1. AmCm3(PO4)4 in #8: r2SCAN shifted to the HSE06 gap refractive index (589 nm, 41° from c) 1.73, n (E ∥ b, λ = 589 nm) 1.73, n (λ = 589 nm, E at 48° to a) 1.80
2. potassium nickel neptunium sulfide (KNiNpS3) in #63: r2SCAN shifted to the HSE06 gap refractive index along the a axis at 589 nm 4.01, n (E ∥ b, λ = 589 nm) 2.33, RI at 589 nm (along c) 3.38
3. barium bismuth osmium oxide (Ba2BiOsO6) in #148: r2SCAN shifted to the HSE06 gap real part of the refractive index at 589 nm with the electric field perpendicular to c 2.60, RI at 589 nm (along c) 2.59
4. MgScInCl6 in P-31c: r2SCAN+rVV10 shifted to the HSE06 gap real part of the refractive index at 589 nm with the electric field perpendicular to c 1.89, RI at 589 nm (along c) 1.92
5. C17H14ClFN2O in #2: r2SCAN+rVV10 shifted to the HSE06 gap refractive index at 589 nm for light polarized at 42° to b 1.73, refractive index at 589 nm for light polarized at 49° to b 1.77, refractive index (589 nm, 43° from c) 2.14
6. rubidium aluminum vanadium fluoride (RbAlVF6) in #74: r2SCAN+U shifted to the HSE06 gap refractive index along the a axis at 589 nm 1.44, n (E ∥ b, λ = 589 nm) 1.45, RI at 589 nm (along c) 1.44
7. magnesium iron fluoride (MgFe2F6) in #58: r2SCAN+U shifted to the HSE06 gap refractive index along the a axis at 589 nm 1.46, n (E ∥ b, λ = 589 nm) 1.49, RI at 589 nm (along c) 1.48
8. ZnCO3 (zinc carbonate) in #62: r2SCAN shifted to the HSE06 gap refractive index along the a axis at 589 nm 1.67, n (E ∥ b, λ = 589 nm) 1.83, RI at 589 nm (along c) 1.80; vs observed: ZnCO3 (R-3c): refractive index 1.848 (at 589 nm, in the basal plane, sodium D line); ZnCO3 (smithsonite, R-3c): refractive index 1.621 (at 589 nm, along c)
9. barium platinum phosphide (BaPt4P6) in #15: r2SCAN shifted to the HSE06 gap refractive index (589 nm, 6° from c) 4.71, n (E ∥ b, λ = 589 nm) 4.80, refractive index (589 nm, nearly ⊥ bc plane) 4.96
10. gamma-Y2Si2O7 in P21/c: r2SCAN shifted to the HSE06 gap n (λ = 589 nm, E at 10° to a) 1.70, refractive index approximately perpendicular to (001) at a wavelength of 589 nm 1.74, n (E ∥ b, λ = 589 nm) 1.75; vs observed: Y2Si2O7 (phase not stated): refractive index 1.738 (at 589 nm, middle principal value)
11. cesium palladium oxide (Cs3PdO2) in #58: r2SCAN+rVV10 shifted to the HSE06 gap refractive index along the a axis at 589 nm 1.74, n (E ∥ b, λ = 589 nm) 2.13, RI at 589 nm (along c) 1.89
12. calcium dysprosium antimonide (Ca3DySb3) in #9: r2SCAN+rVV10 shifted to the HSE06 gap refractive index approximately perpendicular to (001) at a wavelength of 589 nm 3.81, n (E ∥ b, λ = 589 nm) 3.89, n (λ = 589 nm, E at 10° to a) 3.95
13. Cs2ReO3Cl3 in #62: r2SCAN+rVV10 shifted to the HSE06 gap refractive index along the a axis at 589 nm 1.81, n (E ∥ b, λ = 589 nm) 1.97, RI at 589 nm (along c) 1.96
14. calcium uranium tantalum oxide (CaUTaO6) in #163: r2SCAN+U shifted to the HSE06 gap real part of the refractive index at 589 nm with the electric field perpendicular to c 2.12, RI at 589 nm (along c) 1.89
15. sodium strontium arsenide (NaSrAs) in #62: r2SCAN+rVV10 shifted to the HSE06 gap refractive index along the a axis at 589 nm 3.26, n (E ∥ b, λ = 589 nm) 3.50, RI at 589 nm (along c) 3.51
16. Zn3PBr2F in #6: r2SCAN+rVV10 shifted to the HSE06 gap n (λ = 589 nm, E at 32° to a) 2.02, refractive index (589 nm, 26° from c) 2.11, n (E ∥ b, λ = 589 nm) 2.17
17. lithium zirconium sulfide (Li4ZrS4) in #12: r2SCAN shifted to the HSE06 gap refractive index (589 nm, 6° from c) 2.40, refractive index (589 nm, nearly ⊥ bc plane) 2.47, n (E ∥ b, λ = 589 nm) 2.75
18. rubidium niobium selenide (Rb2NbSe3) in #2: r2SCAN+rVV10 shifted to the HSE06 gap n (λ = 589 nm, E at 4° to a) 2.28, refractive index (589 nm, 25° from c) 2.42, refractive index at 589 nm for light polarized at 34° to b 2.46
19. C22H18N4O2S2 in #2: r2SCAN+rVV10 shifted to the HSE06 gap n (λ = 589 nm, E at 46° to a) 1.65, refractive index at 589 nm for light polarized at 33° to b 2.07, refractive index (589 nm, 43° from c) 2.19
20. MnP2O7 in #4: r2SCAN+U shifted to the HSE06 gap refractive index (589 nm, 42° from c) 1.91, n (E ∥ b, λ = 589 nm) 2.01, n (λ = 589 nm, E at 26° to a) 2.06
21. Tl2WOCl5 in #107: r2SCAN+U+rVV10 shifted to the HSE06 gap real part of the refractive index at 589 nm with the electric field perpendicular to c 2.25, RI at 589 nm (along c) 2.31
22. francium palladium sulfide (Fr2PdS2) in #71: r2SCAN+rVV10 shifted to the HSE06 gap refractive index along the a axis at 589 nm 2.96, n (E ∥ b, λ = 589 nm) 2.46, RI at 589 nm (along c) 2.19
23. HgInAlTe2Se2 in #1: r2SCAN+rVV10 shifted to the HSE06 gap refractive index (589 nm, 63° from c) 3.23, n (λ = 589 nm, E at 21° to a) 3.34, refractive index at 589 nm for light polarized at 20° to b 3.39
24. Gd2Mo3O12 in Pba2: r2SCAN shifted to the HSE06 gap refractive index along the a axis at 589 nm 1.96, n (E ∥ b, λ = 589 nm) 1.96, RI at 589 nm (along c) 1.99; vs observed: refractive index 1.848 (orthorhombic, class mm2, single crystal, at 633 nm, in the basal plane, 300 K), refractive index 1.8545 (orthorhombic, single crystal, at 532.1 nm, least principal value)
25. C8H5F2N3S in P21/c: r2SCAN+rVV10 shifted to the HSE06 gap n (λ = 589 nm, E at 30° to a) 1.63, refractive index (589 nm, 23° from c) 2.02, n (E ∥ b, λ = 589 nm) 2.22
26. rubidium nickel selenide (Rb2Ni3Se4) in #69: r2SCAN+rVV10 shifted to the HSE06 gap refractive index along the a axis at 589 nm 2.97, n (E ∥ b, λ = 589 nm) 2.99, RI at 589 nm (along c) 3.06
27. AgBiW2O8 in I-4: r2SCAN shifted to the HSE06 gap real part of the refractive index at 589 nm with the electric field perpendicular to c 2.31, RI at 589 nm (along c) 2.22
28. rubidium neptunium niobium oxide (Rb2NpNb3O12) in #166: r2SCAN shifted to the HSE06 gap+SOC real part of the refractive index at 589 nm with the electric field perpendicular to c 2.22, RI at 589 nm (along c) 2.18
29. CaFe(NO)(CN)5·4H2O in #2: r2SCAN+rVV10 shifted to the HSE06 gap n (λ = 589 nm, E at 11° to a) 1.65, refractive index at 589 nm for light polarized at 22° to b 1.67, refractive index approximately perpendicular to (001) at a wavelength of 589 nm 1.87
30. C6H5Ag2BrO5S in #14: r2SCAN+rVV10 shifted to the HSE06 gap n (E ∥ b, λ = 589 nm) 1.84, n (λ = 589 nm, E at 19° to a) 1.90, refractive index (589 nm, 31° from c) 2.07
31. BaTi5O11 (barium pentatitanate) in #14: r2SCAN shifted to the HSE06 gap refractive index (589 nm, 13° from c) 2.27, n (E ∥ b, λ = 589 nm) 2.32, n (λ = 589 nm, E at 53° to a) 2.34
32. SrSm2Al2O7 in I4/mmm: r2SCAN shifted to the HSE06 gap real part of the refractive index at 589 nm with the electric field perpendicular to c 1.95, RI at 589 nm (along c) 1.98